Simulation summary

According to GGA-PBEsol, a (010)-oriented Ba₃Mg₂Sr₃ surface [Immm] (8.9 Å thick film) has a near-Fermi-level density of states (DOS, window half-width ≈ 0.2 eV) of 1.352 states/eV per atom. At the r²SCAN level, a (0001)-oriented cesium nonachlorodibismuthate surface [P321] (9.4 Å thick film) shows a conduction band minimum below the vacuum level of 2.98 eV. At the r²SCAN+D3(BJ)-ATM level, a (10-10)-oriented Mg₆Sr₂Zn₃ surface [P-62m] (7.4 Å thick film) shows a near-Fermi-level density of states (DOS, window half-width ≈ 0.2 eV) of 0.786 states/eV per atom. According to r²SCAN, a substitutional antimony impurity at the arsenic site in AsIn₄P₃ [Pmm2] (1 out of 4) has an energy of substitution of 0.56 eV. At the HSE level, a neutral Zn-on-Al antisite in ZnAl [P4/nmm] (32-atom cell) (remark: doubtful) shows a near-Fermi-level density of states (DOS, window half-width ≈ 0.4 eV) of 0.297 states/eV per atom. According to HSE, Ag₂BaIn₂Mg [P-3m1] has a near-Fermi-level density of states (DOS, window half-width ≈ 0.4 eV) of 0.416 states/eV per atom. At the HSE12s level, a substitutional calcium impurity at the zirconium site in barium zirconium oxide [I4/mcm] (Ca doping level: 8.33%) shows a calculated width of the largest electronic gap close to E_F of 4.634 eV, a calculated energy of the lowest unoccupied state relative to the highest occupied state of 0.157 eV, a net μ_spin per cell of 2 μB and a largest local magnetic moment (spin contribution) of 0.496 μB. In the lab, undoped BaZrO3 (cubic perovskite, Pm-3m) shows a band gap of 5.3 eV. At the HISS level, trirutile nickel tantalate shows a calculated width of the largest electronic gap close to E_F of 5.160 eV, a calculated energy of the lowest unoccupied state relative to the highest occupied state of 5.160 eV and a largest local magnetic moment (spin contribution) of 1.781 μB. In experiments on it, the ordered moment is 1.6 μB (for Ni, 1.5 K, neutron powder diffraction). At the GGA-PBEsol level, the (110) surface of TaMn5Al4 [P4/mmm] (8.4 Å film) shows a mean distance to the closest neighbouring atom of 2.532 Å, a distance between the top and bottom atomic planes of the slab of 6.928 Å and a min. internuclear distance of 2.501 Å. According to r²SCAN, a substitutional calcium impurity at the gallium site in CsCl-type CoGa (Ca doping level: 6.25%) has a near-Fermi-level density of states (DOS, window half-width ≈ 0.4 eV) of 0.507 states/eV per atom. At the HSE level, Ca₄Eu₂Pb₅Sn₃ [C2] (remark: doubtful: it includes the strain energy of another functional's geometry) shows an enthalpy of formation of -0.48 eV per atom. At the HSE level, a neutral magnesium-site vacancy in Au₂CaMg₄ [P4₂/mnm] (vs. pure elements, 28 atoms/cell) (remark: doubtful: it includes the strain energy of another functional's geometry) shows an energy of formation of 1.23 eV.